Computed values

r2SCAN shifted to the HSE06 gap run on lisitsynite (KSi2BO6) finished: static index of refraction (electronic only) = 1.55, high-frequency dielectric constant = 2.41, refractive index at 589 nm = 1.56, double refraction at long wavelengths = 0.001, birefringence Δn at 589 nm = 0.001, constringence = 92 [measured: refractive index = 1.564 (at 589 nm, greatest principal value, immersion)]
r2SCAN+rVV10 shifted to the HSE06 gap run on Al(SO4)(OH)·3H2O [P-1] finished: static index of refraction (electronic only) = 1.53, high-frequency dielectric constant = 2.34, refractive index at 589 nm = 1.54, double refraction at long wavelengths = 0.006, birefringence Δn at 589 nm = 0.007, constringence = 93
r2SCAN+U+rVV10 shifted to the HSE06 gap run on Na3Tl3MnCl8 [R-3m] finished: static index of refraction (electronic only) = 1.83, high-frequency dielectric constant = 3.33, refractive index at 589 nm = 1.87, double refraction at long wavelengths = 0.070, birefringence Δn at 589 nm = 0.077, constringence = 26
r2SCAN+rVV10 shifted to the HSE06 gap run on CsGdPo2 [R-3m] finished: static index of refraction (electronic only) = 2.65, high-frequency dielectric constant = 7.03, refractive index at 589 nm = 3.21, double refraction at long wavelengths = 0.165, birefringence Δn at 589 nm = 0.451, direct absorption onset at α = 1 μm⁻¹ = 1.95 eV